Calculated properties

LDA predicts that rock salt ScN has a density of states within about 0.2 eV of the Fermi energy of 0.035 states/eV per atom, a G_VRH of 172.2 GPa, a VRH Young's modulus of 410.0 GPa, a single-crystal elastic constant C11 of 446.1 GPa, a single-crystal elastic constant C12 of 108.0 GPa and a single-crystal elastic constant C44 of 174.3 GPa.
PBEsol gives CoMnSb (I-4m2) (remark: not the ground state) a density of states within about 0.4 eV of the Fermi energy of 0.864 states/eV per atom and a maximum spin magnetic moment on a single atom of 3.280 μ_B.
PBE gives MgZnO2 (R-3m) (+3.6% [11-20]/[1-100] shear strain) a harmonic mean of the directional hole effective masses of 1.166 m₀, an energy difference ΔE with respect to the unstrained lattice of 3.767 meV per atom and a shear component of the stress tensor of 3.390 GPa.
LAK gives ZrTi5N6 (C2/m) (-2% isotropic strain within the (001) plane) a density of states within about 0.4 eV of the Fermi energy of 0.396 states/eV per atom.
PBEsol predicts that WPt (R-3m) has a ΔHf of -0.07 eV/atom.
PBE+D3(BJ) predicts that a sheet of BiSbSe3 has a ΔHf of -0.29 eV/atom.
PBEsol gives Co3Cu (P-3m1) (+1.5% isotropic strain within the (11-20) plane) a total magnetic moment per atom of 1.17 μ_B/atom.
LDA predicts that a sheet of HfSeTe (remark: doubtful) has an IP of 5.65 eV.
PBE gives HgSrN (P42/mmc) a density of states within about 0.2 eV of the Fermi energy of 0.303 states/eV per atom, a G_VRH of 20.41 GPa, a VRH Young's modulus of 53.87 GPa, a single-crystal elastic constant C11 of 95.03 GPa, a single-crystal elastic constant C12 of 62.86 GPa and a single-crystal elastic constant C13 of 18.65 GPa.
PBEsol gives α-NaS a mean atomic volume of 22.0 A^3/atom. When NaS (R-3m) is measured, the volume is 26.23 Å³/atom (diffraction).
WC predicts that GeSi3C3Sn (P3m1) has a density of states within about 0.4 eV of the Fermi energy of 0.153 states/eV per atom.
HSE06@PBE predicts that GaAlO3 (R3) (+2% isotropic strain within the (0001) plane) has a calculated lowest direct bandgap of 5.346 eV. Measurements on GaAlO3 (alloy, R-3c) find a band gap of 6.45 eV (film, XPS energy-loss onset).
PBE0 gives Mo3WSe8 (Pmm2) a calculated electronic band gap of 1.95 eV.
HSE06 gives Cd5SSe4 (R3m) a calculated electronic band gap of 1.60 eV.
PBE+U predicts that Li2V3O7 (Fmmm) has a mean atomic volume of 11.0 A^3/atom.
SevenNet-l3i5 (machine-learned potential) predicts that RbW2O6 (Fm-3m) (+3% isotropic strain within the (001) plane) has an energy difference ΔE with respect to the unstrained lattice of 32.71 meV per atom and a mean biaxial stress (tension positive) of 11.62 GPa.